formula	space group	case	measured	functional	result
2H-WSe2	P63/mmc	+1% uniaxial strain along [1-100]	unstrained WSe2 (P63/mmc): volume = 20.15 Å³/atom (diffraction)	PBE+D3(BJ)	volume per atom 20.0 Å³ per atom
Na2CoGaO4	P-3m1	at 15 GPa	-	MACE-MPA-0 (machine-learned potential)	volume per atom 9.4 Å³ per atom
Ir2PtNiAl4	Pm	-	-	DFT-PBE	volume per atom 14.0 Å³ per atom
Ga3Al2InN6	P31m	-	-	DFT-PBEsol	ΔEf -0.82 eV/atom